Calculations on Ga4Al3As7 (Cm) (Cm order with 52% unlike pairs) with PBE yield a heat of formation of -0.40 eV per atom.

With LDA, we obtain for monoclinic NiPt (P2, No. 3) (remark: doubtful: it includes the strain energy of another functional's geometry) a heat of formation of 0.01 eV per atom. Experiment gives NiPt (P4/mmm) a formation enthalpy of -19 kJ/mol (298 K, calorimetry).

With PET-MAD-S 1.6 (machine-learned potential), we obtain for monoclinic Al6GaInN8 (Pm, No. 6) a heat of formation of -1.30 eV per atom.

With PBE, we obtain for rhombohedral HfNb2O10Zr2 (R-3m, No. 166) a heat of formation of -2.96 eV per atom.

With SevenNet-0 (machine-learned potential), we obtain for cubic Cu2PtTi (F-43m, No. 216) a heat of formation of -0.46 eV per atom.

Calculations on B2 CoTi with MACE-MPA-0 (machine-learned potential) yield a heat of formation of -0.39 eV per atom. When CoTi (Pm-3m) is measured, the formation enthalpy is -82.6 kJ/mol (298 K, direct synthesis calorimetry).

With PBEsol, we obtain for hexagonal MoO8W3 (P-6m2, No. 187) (remark: doubtful: it includes the strain energy of another functional's geometry) a heat of formation of -2.03 eV per atom.

With r2SCAN, we obtain for rhombohedral C8Ta5W3 (R-3m, No. 166) a heat of formation of -0.38 eV per atom.

Calculations on tetragonal AlFeLa2O6 (P4/mmm, No. 123) with PBE yield a heat of formation of -2.80 eV per atom.

With LDA, we obtain for CeOS (F-43m) a heat of formation of -2.37 eV per atom.

With SevenNet-0+D3(BJ) (machine-learned potential), we obtain for ZrTiN2Cl2 (Pmm2) a heat of formation of -1.73 eV per atom.

Calculations on orthorhombic Ca2O6SnTi (Amm2, No. 38) with LAK (remark: doubtful: it includes the strain energy of another functional's geometry) yield a heat of formation of -2.92 eV per atom.

With PET-OMat-S (machine-learned potential), we obtain for GaAl2N3 (P3m1) (P3m1 order with 33% unlike pairs) a heat of formation of -1.14 eV per atom.

With PBE, we obtain for monoclinic AsB4P2Sb (Cm, No. 8) a heat of formation of -0.02 eV per atom.

Calculations on rhombohedral Ba2N (dibarium nitride) (R-3m, No. 166) with rSCAN (remark: doubtful: it includes the strain energy of another functional's geometry) yield a heat of formation of -0.61 eV per atom.

Calculations on tetragonal Bi2O6Zn (P4_2/mnm, No. 136) with PW91 (remark: doubtful: it includes the strain energy of another functional's geometry) yield a heat of formation of -1.00 eV per atom.

Calculations on monoclinic AlGa5N6 (Cm, No. 8) with PBE yield a heat of formation of -0.60 eV per atom.

With r2SCAN, we obtain for trigonal MoN2V (P-3m1, No. 164) a heat of formation of -0.91 eV per atom.

Calculations on cubic K3LiO2 (Pn-3m, No. 224) with r2SCAN yield a heat of formation of -1.15 eV per atom.

With PBE, we obtain for tetragonal AgInSe2 (silver indium selenide) (P4/mmm, No. 123) a heat of formation of -0.28 eV per atom. In experiments on AgInSe2 (I-42d), the formation enthalpy is -241.8 kJ/mol.

Calculations on orthorhombic GeNbO8Zr2 (Pmm2, No. 25) with PBE (remark: doubtful: it includes the strain energy of another functional's geometry) yield a heat of formation of -2.62 eV per atom.

With LDA, we obtain for rhombohedral potassium niobate (initial space group R3c) (remark: doubtful: it includes the strain energy of another functional's geometry) a heat of formation of -2.94 eV per atom. Measurements on KNbO3 (orthorhombic perovskite, Amm2) find a formation enthalpy of -1336 kJ/mol, or -2.769 eV/atom (powder, 298 K, oxide melt solution calorimetry with thermochemical cycle).

Calculations on cubic C7Si (P-43m, No. 215) with PET-OMAD-S+D3(BJ) (machine-learned potential) yield a heat of formation of 0.40 eV per atom.

Calculations on hexagonal CuGa6Ir (P-6m2, No. 187) with PBEsol yield a heat of formation of -0.10 eV per atom.